According to PW91, AlHgCuFe (No. 99) (at 8 GPa) has a DOS within ~0.2 eV of EF of 0.737 states/eV per atom, a mean magnitude of the group velocity on the Fermi surface of 2.784 10⁵ m/s, a spin polarisation of the electronic states near the Fermi level of -57.62 % and a highest spin magnetic moment among all atomic sites of 2.071 μ_B.
At the revPBE level, ordered Sc0.5Ga0.5N (No. 166) shows an E_form of -0.97 eV atom⁻¹.
At the GW (G0W0@LDA) level, MoWS2Se2 (No. 187) (at 8 GPa) (remark: doubtful) shows a calculated band gap of 0.73 eV. In experiments on MoWS2Se2 (alloy, P63/mmc), the optical gap is 1.74 eV (nanostructure, UV-Vis absorbance).
According to PBEsol, Ba2VNbO6 (P4/mmm) (-0.75% uniaxial strain along [001]) has a magnetic moment per atom of 0.15 μB/atom.